Simulation summary

[SOGGA] H4FeNBr3 [P63]: largest on-site spin moment = 3.468 Bohr magnetons
[r2SCAN meta-GGA] CuBa2TeO6 [C2/m, no. 12]: largest on-site spin moment = 0.670 Bohr magnetons
[AM05+U] Rb4CuSi2O7 [P-1]: largest on-site spin moment = 0.566 Bohr magnetons
[r2SCAN+rVV10] RbFeSe2 [C2/c]: largest on-site spin moment = 3.485 Bohr magnetons; vs experimental value: ordered moment 2.66 μB (for Fe, moment perpendicular to chain)
[DFT (PBEsol)] MnYCsBr6 [P312, no. 149], (11-20) face, 14.0 Å thin film: largest on-site spin moment = 4.468 Bohr magnetons
[HSEsol] MnSnSe4 [C2/m]: largest on-site spin moment = 3.791 Bohr magnetons
[HSE06 hybrid DFT] Cs3SO4F [P-43m, no. 215], neutral H at an interstitial site, cell size N_atoms = 36 (remark: doubtful: differences from other cells or methods may come from unequal k-meshes, smearings or other settings): largest on-site spin moment = 0.377 Bohr magnetons
[r2SCAN meta-GGA] VGaO3 [P63/mmc], (10-10) surface, 8.2 Å film: largest on-site spin moment = 1.685 Bohr magnetons
[HSE06 hybrid DFT] wolframite WNiO4 (remark: not the ground state): largest on-site spin moment = 1.714 Bohr magnetons; vs experimental value: ordered moment 2.25 μB (for Ni, by neutron diffraction, on a single crystal)
[HSE06 hybrid DFT] AlFe2LaO6 [Imm2, no. 44]: largest on-site spin moment = 4.120 Bohr magnetons
[r2SCAN meta-GGA] Ni5Pd2Pt [Pmm2, no. 25], neutral Pd-on-Pt antisite defect, cell size N_atoms = 32: largest on-site spin moment = 0.923 Bohr magnetons
[HSE06 hybrid DFT] VHfO4 [C2/m, no. 12], (100) face, 6.0 Å thin film: largest on-site spin moment = 0.799 Bohr magnetons